{"compound": "GaBNSb", "space_group": "P3m1, No. 156", "system": "[112̄0], [11̄00] shear strain component = +5.4%", "method": "PET-OMat-S (machine-learned potential)", "energy relative to the unstrained cell [meV/atom]": 8.261, "shear stress [GPa]": 3.172}
{"compound": "zinc-blende InSb", "space_group": "F-43m", "system": "at 8 GPa", "method": "GGA-PBE", "remark": "without LO-TO splitting", "highest zone-center phonon [cm⁻¹]": 201, "experiment": "InSb (zinc blende, F-43m) at ambient pressure: highest zone-centre phonon 180 cm⁻¹ (Raman spectroscopy)"}
{"compound": "ordered In₀.₂₅Ga₀.₇₅Te", "space_group": "P3m1, No. 156", "system": "uniaxial [11̄00] strain of +1.5%", "method": "PET-OMat-S+D3(BJ) (machine-learned potential)", "energy relative to the unstrained cell [meV/atom]": 1.201, "uniaxial stress, positive in tension [GPa]": 0.823}
{"compound": "Sr₂CuO₃ (distrontium cuprate)", "space_group": "Immm, No. 71", "system": "in the unit cell of Ca₂CuO₃", "method": "GGA-PBEsol", "density of states within about 0.2 eV of the Fermi level [states/eV per atom]": 0.106}
{"compound": "ordered Al₀.₇₅Ga₀.₂₅N", "space_group": "Pm3̄m, No. 221", "system": "+0.75% (001) biaxial strain", "method": "GGA-PBEsol", "density [g/cm³]": 4.954, "mean distance to the nearest neighbour [Å]": 2.035, "shortest distance from N to its first shell of neighbours [Å]": 2.035, "longest distance from N to its first shell of neighbours [Å]": 2.063, "strain normal to the (001) plane [%]": -0.598}
{"compound": "InGaAlN₃", "space_group": "Cm, No. 8", "method": "SevenNet-0 (machine-learned potential)", "shear modulus (Hill average) [GPa]": 81.56, "Young's modulus (Hill average) [GPa]": 209.9, "Poisson's ratio (Hill average)": 0.287, "Vickers hardness (empirical estimate) [GPa]": 12.31, "longitudinal speed of sound in a polycrystal [km/s]": 7.002, "transverse speed of sound in a polycrystal [km/s]": 3.830}
{"compound": "PbTi₂HfO₆", "space_group": "R32, No. 155", "method": "SevenNet-l3i5 (machine-learned potential)", "volume [Å³ per atom]": 12.0}
{"compound": "Ba2TiSnO6", "space_group": "P4/mmm", "method": "r²SCAN+rVV10", "electron effective mass [electron masses]": 0.39}